Computed values

a hybrid's calculation of manganese's light (HSE06 ΔSCF on r2SCAN+U's structure, scaled to measurement) predicts that olivine-type Mg2GeSe4 has an emission energy E_em of Mn²⁺ of 1.78 eV.
hybrid DFT (HSE06) gives orthorhombic Sn7SiO16 in No. 71 a computed electronic band gap of 2.99 eV.